DFT results

With DFT-PBEsol, we obtain for Sn2STe [Cm] (-2% uniaxial strain along [100]) a unit-cell edge length a of 7.237 angstrom, a b lattice parameter of 4.286 angstrom, a length of lattice vector c of 7.379 angstrom, a crystal density of 6.121 g/cm3, a ⟨dNN⟩ of 2.932 angstrom and a shortest Te–neighbor distance in the first coordination shell of 3.107 angstrom.
Calculations on cubic AlLaO₃ with DFT-r2SCAN yield a mean atomic volume of 11 Å^3/atom. In the lab, AlLaO3 (Pm-3m) shows a volume of 11.11 Å³/atom (diffraction).